DFT results

rigid-ion Morse (force field) gives cubic SnTiSr$_2$O$_6$ (Fm$\bar{3}$m, #225) (-1% biaxial strain in the (001) plane) a strain energy per atom of 2.330 meV/atom and a ⟨σ$_∥$⟩ (tension positive) of -2.989 GPa. r2SCAN gives monoclinic Cd$_5$PbS$_2$Se$_4$ (Cm, #8) (+0.75% uniaxial strain along [010]) a m$_e$* of 0.22 m_0. PW91 predicts that rhombohedral BiNiAgBr (R3m, #160) (at 4.5 GPa) has an average DOS within approximately ±0.2 eV of the Fermi level of 0.574 states/eV per atom and a mean carrier speed at the Fermi energy of 3.888 10⁵ m/s. Experiment gives PbSe (Fm-3m) a hole mass of 0.34 m_e (300 K). rev-vdW-DF2 gives clausthalite (PbSe) a hole effective mass (harmonic mean over directions) of 0.117 m_0. SevenNet-0 (machine-learned potential) predicts that RuPdIr2Ge4 (Pm) (remark: doubtful: it relaxed to a cell whose proportions differ from the given one's by over 8%) has a G$_H$ of 23.39 GPa, a Hill-averaged Young's modulus of 66.28 GPa, a Poisson's ratio (Hill) of 0.417, a longitudinal sound speed in the polycrystalline material of 3.790 km/s, a transverse wave speed c$_T$ in a polycrystalline solid of 1.433 km/s and a Debye temperature from elastic constants of 191.8 K. B3LYP gives rhombohedral CaSrF$_4$ (R$\bar{3}$m, #166) (+3% biaxial strain in the (0001) plane, other dimensions held) a theoretical smallest direct gap of 9.223 eV. PBE+D3(BJ) gives trigonal ReWSSe$_3$ (P3m1, #156) a ΔH$_f$ of -0.39 eV/atom. In experiments on TaN (P6/mmm), the volume is 11.31 Å³/atom (diffraction). LAK gives δ-TaN (Fm$\bar{3}$m, #225) a mean atomic volume of 10.9 Å^3/atom. LDA predicts that monoclinic HgCdI$_4$ (C2/m, #12) has a G$_H$ of 11.10 GPa, a Hill-averaged Young's modulus of 28.93 GPa and a Poisson's ratio (Hill) of 0.303. PET-OMat-S (machine-learned potential) predicts that trigonal MoNb$_3$Ta$_2$C$_6$ (P3m1, #156) (-1% biaxial strain in the (11-20) plane) has a strain energy per atom of 3.911 meV/atom and a ⟨σ$_∥$⟩ (tension positive) of -5.667 GPa. PBE+D3 gives a nanosheet of InAsS$_4$ (+4% biaxial strain in its plane) (remark: doubtful: the average over energy may be far from the value at the Fermi level itself, and can even change the other way) an average DOS within approximately ±0.2 eV of the Fermi level of 0.417 states/eV per atom. PBEsol predicts that ZrSi3O8 (C2) (+4.5% shear strain between [010] and [100]) has a ⟨d$_{NN}$⟩ of 1.651 Å, a smallest first-neighbour distance of oxygen of 1.618 Å and a longest O bond length in the first coordination shell of 1.634 Å. PBEsol predicts that orthorhombic PdPt$_5$Ge$_2$Si (Amm2, #38) (+3% uniaxial strain along [010], other dimensions held) has a theoretical energy band gap of 0.00 eV. PBEsol predicts that tetragonal GaAlCaSe$_4$ (I$\bar{4}$, #82) has a ΔH$_f$ of -1.04 eV/atom. EAM (force field) gives WMo3 (P2/m) a K$_0$ of 289 GPa. PBE predicts that tetragonal CrCaO$_4$ (I4$_1$/amd, #141) has a m$_e$* of 1.40 m_0.